Formula & Symmetry & System & Theory & Remark & Mean atomic volume [A^3/atom] & experiment \\
\hline
SnMoSSe$_3$ & Cm & - & r²SCAN+rVV10 & - & 23.9 & - \\
In$_8$IrCu$_3$ & Pm-3m & - & GGA-PBEsol & - & 20.6 & - \\
Y2C3N6 & C2/m & +2.4% biaxial strain in the (001) plane & GGA-PBEsol & - & 13.0 & - \\
Mo$_2$Zr$_3$HfSi$_4$ & Amm2 & (001)-plane biaxial strain: -2% & PET-OMAD-S (machine-learned potential) & - & 16.2 & - \\
pyrite-type SiN$_2$ & - & -1.2% strain applied along the [001] axis & GFN1-xTB (tight binding) & - & 7.6 & - \\
SnHg$_2$S$_2$Te & I4/mmm & - & r2SCAN meta-GGA & - & 25.1 & - \\
Cd$_5$Ag & I4/mcm & - & r2SCAN meta-GGA & - & 22.0 & - \\
GaCr & Pm-3m & - & GGA-PBEsol & - & 13.6 & GaCr (R-3m): volume = 13.78 Å³/atom (diffraction) \\
indium(I) selenide & P6$_3$/mmc & - & PET-OMat-S (machine-learned potential) & - & 30.2 & - \\
HfCa$_2$Se$_4$ & I4/mmm & - & PET-MAD-S 1.6 (machine-learned potential) & - & 27.7 & - \\
Al$_3$Ni$_2$CoZr$_2$Hf & Amm2 & (001)-plane biaxial strain: -2% & r2SCAN meta-GGA & - & 15.3 & - \\
Pt$_3$RhCa$_2$ & R-3m & - & GGA-PBEsol & - & 18.0 & - \\
Cd$_3$BeSeTe$_3$ & Cm & - & HSE06 hybrid DFT & - & 30.1 & - \\
VNbSc$_2$O$_8$ & I-4m2 & - & r2SCAN meta-GGA & - & 12.4 & - \\
TaSn2Pt2Se10 & C2/m & - & rev-vdW-DF2 & - & 23.5 & - \\
iridium diboride & Pmmn & at p = 15 GPa & r2SCAN meta-GGA & - & 9.1 & - \\
WV$_2$O$_8$ & P1 & Cm site ordering, fraction of unlike pairs = 50% & r2SCAN meta-GGA & - & 12.9 & - \\
Eu$_2$PBr & R-3m & +2% strain applied along the [11-20] axis & SevenNet-0 (machine-learned potential) & - & 29.8 & unstrained Eu2PBr (R-3m): volume = 30.39 Å³/atom (diffraction) \\
TiV2CrC4 & R3m & - & GGA-PBEsol & - & 8.8 & - \\
SnCuNi$_2$ & Fm-3m & - & DFT-LDA & - & 12.4 & volume = 13.05 Å³/atom (diffraction) \\
CoLa & P6$_3$/mmc & (0001)-plane biaxial strain: -1% & DFT-LDA & doubtful & 20.5 & - \\
Al$_2$Cu$_3$CoHf$_2$ & P3m1 & -0.8% strain applied along the [11-20] axis & HSE06 hybrid DFT & - & 14.9 & - \\
Hg$_2$Pb$_3$S$_4$Se & I-4m2 & - & HSE06 hybrid DFT & - & 32.4 & - \\
Hf$_2$PbSrO$_6$ & P4/mmm & - & MS2 & - & 13.8 & - \\
Bi$_8$Te$_3$ & R-3m & at p = 4 GPa & GGA-PBEsol & - & 31.5 & - \\
gamma-silicon nitride & - & (111)-plane biaxial strain: -1.5% & MACE-MPA-0 (machine-learned potential) & - & 8.3 & unstrained Si3N4 (P63/m): volume = 10.39 Å³/atom (200 K, diffraction) \\
Sc$_4$P$_2$SbAsO$_{16}$ & Immm & -2.4% strain applied along the [010] axis & GGA-PBEsol & - & 10.2 & - \\
TiZr6Bi & P-3 & - & r2SCAN meta-GGA & - & 22.6 & - \\
RuNb$_3$ & Pm-3n & - & HSE06 hybrid DFT & - & 16.8 & - \\
Hf5Fe & C2/m & - & r2SCAN meta-GGA & - & 19.9 & - \\
Rb$_3$KI$_4$ & Cmmm & - & SevenNet-0 (machine-learned potential) & - & 51.0 & - \\
Ga$_5$In$_3$As$_8$ & R3m & R3m site ordering, fraction of unlike pairs = 12% & GGA-PBEsol & - & 24.8 & - \\